Calculated properties

[r²SCAN+rVV10] TiO₂ in the rutile structure with Sr on 1 of the Ti sites and F on 2 of the O sites in 8 formula units, lowest arrangement found, stress-free, space group Imm2, the ideal rutile cell's axes a ≤ b (remark: not checked against measurements): lattice constant a = 4.928 Å, lattice constant b = 4.928 Å, lattice constant c = 2.997 Å, volume per formula unit = 35.89 Å³, largest deviation of a cell angle from 90° = 9.6 degrees
[r2SCAN meta-GGA] AuBe5-type ZrCu₅: lattice constant a = 6.823 Å [measured: a = 6.87 Å]
[DFT-LDA] wurtzite GaN co-doped with Sr (4.17% of cation sites) and Si (4.17% of cation sites), stress-free, one quasi-random Ga44Sr2Si2N48 cell (remark: not checked against measurements): lattice constant a = 3.172 Å, lattice constant c = 5.169 Å
[DFT-LDA] TiO₂ (anatase, 8 f.u. cell, 6 Sn in place of Ti), one quasi-random cell, stress-free, space group C2/m, the ideal anatase cell's axes a ≤ b (remark: not checked against measurements): lattice constant a = 3.891 Å, lattice constant b = 3.910 Å, lattice constant c = 10.149 Å, volume per formula unit = 38.60 Å³, largest deviation of a cell angle from 90° = 0.2 degrees